Computed values

At the MACE-MPA-0+D3(BJ) (machine-learned potential) level, CdHgZn$_5$Se$_7$ (R3m) shows a Hill-averaged shear modulus G$_H$ of 19.58 GPa, a polycrystalline Young's modulus (Hill) of 52.79 GPa, a stiffness matrix element C11 of 89.26 GPa, a stiffness matrix element C12 of 41.80 GPa, a stiffness matrix element C13 of 38.13 GPa and a stiffness matrix element C33 of 106.3 GPa.

According to DFT-r2SCAN, Ti6InSn (Pm-3) has a formation energy of -0.25 eV atom⁻¹.

According to DD-RSH-CAM, Ba2Sb2O7 (Imma) (on the lattice of Sr2Sb2O7) has a computed band-gap energy of 5.06 eV.

At the Tersoff (force field) level, GaAs (remark: without LO-TO splitting) shows a highest optical phonon frequency at Γ of 349 1/cm. Experimentally, it has a highest zone-centre phonon of 268.2 cm⁻¹ (far-infrared ellipsometry).

According to DFT-PBEsol, MgZrZn$_2$ (Fm$\bar{3}$m) has an electron-phonon resistivity at 300 K of 14.9 uOhm cm.

At the DFT-PBEsol level, V5Ge (Cmmm) shows an electronic density of states near the Fermi level (within about 0.2 eV) of 0.910 states/eV per atom, a Hill-averaged shear modulus G$_H$ of 69.05 GPa, a polycrystalline Young's modulus (Hill) of 185.5 GPa, a Hill-averaged Poisson ratio of 0.344, a speed of sound (longitudinal, polycrystalline) of 6.458 km/s and a polycrystalline shear wave velocity of 3.153 km/s.

At the DFT-r2SCAN level, Heusler TaNi$_2$Al (+1% biaxial strain in the (001) plane) (remark: without LO-TO splitting) shows a highest optical phonon frequency at Γ of 315 1/cm.

At the DFT-PBEsol level, Sn$_2$Ge$_4$SiC (Fmm2) (+2.4% uniaxial strain along [001]) shows a mean atomic volume of 22.0 Å^3/atom.

According to DFT-PBEsol, LiNa$_2$CuO$_2$ (I4/mmm) (remark: doubtful) has a hole effective mass (harmonic mean over directions) of 2.601 m_e.

At the DFT (LDA) level, Al$_6$PAs$_2$Sb$_3$ (P3m1) (+0.75% biaxial strain in the (0001) plane) shows a computed band-gap energy of 0.23 eV.

At the DD-RSH-CAM level, Ca$_3$Se$_2$Te (P$\bar{3}$m1) shows a computed min. direct gap of 3.649 eV.

At the DFT-r2SCAN level, Cd$_2$HgZn$_2$Se$_5$ (R3m) shows a mean atomic volume of 26.5 Å^3/atom.

At the RS-DDH level, Mg2SSe (R-3m) (at 5 GPa) shows a computed band-gap energy of 3.22 eV.

According to DFT-r2SCAN, ScZrCu$_2$Ga$_2$ (P$\bar{6}$m2) (on the lattice of YZrCu2Ga2) has a ⟨d$_{NN}$⟩ of 2.612 Å and a mean bond length between the Sc site and its 14 nearest neighbours of 3.123 Å.

According to DFT-r2SCAN, ZnSnAsSb (R3m) has a mean atomic volume of 28.3 Å^3/atom.

According to HSEsol, Ti3RuPd4 (P4/mmm) has a mean atomic volume of 14.5 Å^3/atom.

At the DFT-r2SCAN level, Ag$_2$GaAlO$_4$ (I$\bar{4}$) (remark: doubtful) shows a hole effective mass (harmonic mean over directions) of 2.648 m_e.

According to PBEsol+DMFT, InNiF6 (R-3) (+3% uniaxial strain along [0001], other dimensions held) has a highest long-lived on-site d-electron moment in the paramagnetic (PM) phase of 2.816 Bohr magnetons and a maximum short-time (τ = 0) d-shell moment of 2.845 Bohr magnetons.

According to DFT-r2SCAN, BaYAgSe$_3$ (Cmcm) has a formation energy of -1.81 eV atom⁻¹.

At the HISS+SOC level, In$_3$SbP$_3$As (Amm2) (on the lattice of In3GaP3As) shows an electronic density of states near the Fermi level (within about 0.2 eV) of 0.242 states/eV per atom.

According to WC, Ca3Ag2Cu (Cmmm) has an electronic density of states near the Fermi level (within about 0.2 eV) of 0.739 states/eV per atom.

At the SOGGA level, ZrV (P4/nmm) shows a mean atomic volume of 17.4 Å^3/atom.

At the DFT (LDA) level, Sc2GaN3 (Pmmn) shows a computed min. direct gap of 0.674 eV.

According to DFT-PBEsol, Ca$_2$Cu$_2$Sn (Cmmm) (on the lattice of Y2Cu2Sn) (remark: without LO-TO splitting) has a highest optical phonon frequency at Γ of 213 1/cm.

At the optB86b-vdW level, MgZrGa$_6$ (P4/mmm) shows a computed band-gap energy of 0.00 eV.

According to N12, PtAgZn$_2$ (Fm$\bar{3}$m) has a lowest Γ-point phonon frequency excluding acoustic modes (imaginary reported as negative) of 107.0 1/cm.

According to DFT-PBEsol, HgN$_2$ (C2/m) (remark: doubtful) has a lattice constant c of 7.826 Å.

According to DFT-r2SCAN, Ga$_3$VO$_7$ (R3m) (+2% biaxial strain in the (11-20) plane) has a computed min. direct gap of 3.700 eV.

At the HISS level, Nb$_5$V$_3$Au$_4$ (P1) shows an electronic density of states near the Fermi level (within about 0.4 eV) of 0.539 states/eV per atom.

At the HSEsol level, Au$_2$Ag$_3$ (I4/mmm) (at 3 GPa) shows a mean atomic volume of 16.6 Å^3/atom.

According to OFR2, Sc$_4$ZrO$_4$ (I4/m) has an electronic density of states near the Fermi level (within about 0.2 eV) of 0.449 states/eV per atom.

At the DFT-PBEsol level, Ti$_3$Mo$_2$Al (P4/mmm) shows a mean atomic volume of 15.6 Å^3/atom.